orthorhombic BaAuTeF (No. 67) | r²SCAN+rVV10 | density 7.72 g/cm³ | cohesive energy 4.49 eV/atom
tetragonal GeTa$_4$O$_{12}$ (No. 82), temperature: 1200 | PET-MAD corrected by r²SCAN | mean linear thermal expansion from 300 K to 1200 K in dynamics under a potential corrected by DFT 4.6 10⁻⁶/K | largest less least expansion among the cell's axes, from 300 K to 1200 K, in dynamics under a potential corrected by DFT 3.3 10⁻⁶/K | size of the mean linear thermal expansion from 300 to 1200 K 4.6 10⁻⁶/K
orthorhombic lutetium orthotantalate (No. 63) | PBE | volume 16 Å³ per atom [expt.: LuTaO4 (P2/c): volume 11.92 Å³/atom (diffraction)]
trigonal SrCa$_2$N$_2$ (No. 164) | PBEsol | density 3.60 g/cm³
orthorhombic VBO$_4$ (No. 20) | r2SCAN | volume 14 Å³ per atom
rhombohedral lithium manganese(III,IV) oxide (No. 160) | PBE | density 4.31 g/cm³ | cohesive energy 4.94 eV/atom [expt.: LiMn2O4 (spinel, Fd-3m): density 4.1 g/cm³]
monoclinic MnFeCo$_3$ (No. 8) | r2SCAN | energy of formation -0.1 eV per atom
LiBF4 (I-42m) | HSEsol | energy of formation -3.1 eV per atom [expt.: LiBF4 (P3121): formation enthalpy -1838.4 kJ/mol (298 K)]
HfB12 (Fm-3m) | r2SCAN | density 5.11 g/cm³ | energy above competing phases 52 meV/atom | cohesive energy 6.40 eV/atom | states at Fermi level 0.10 per eV per atom
orthorhombic Na$_2$NiP$_2$ (No. 63) | r2SCAN | volume 19 Å³ per atom
orthorhombic CsZnScTe$_3$ (No. 63) | r2SCAN | volume 35 Å³ per atom
delta-gallium monoselenide (No. 186) | r²SCAN+D3 | energy of formation -0.7 eV per atom [expt.: GaSe (phase not stated): formation enthalpy -161.2 kJ/mol]
cubic sodium iodide (No. 216) | PBE | energy of formation -1.2 eV per atom [expt.: NaI (Fm-3m): formation enthalpy -287.9 kJ/mol (298 K, thermochemical table)]
LaCl2F (C2/c), no spin | r2SCAN | energy of formation -3.3 eV per atom
monoclinic Np$_3$Zr$_2$Si$_4$ (No. 14) | r2SCAN | volume 21 Å³ per atom
rhombohedral NaRuO$_3$ (No. 148) | r2SCAN | net moment 0.0 μB per atom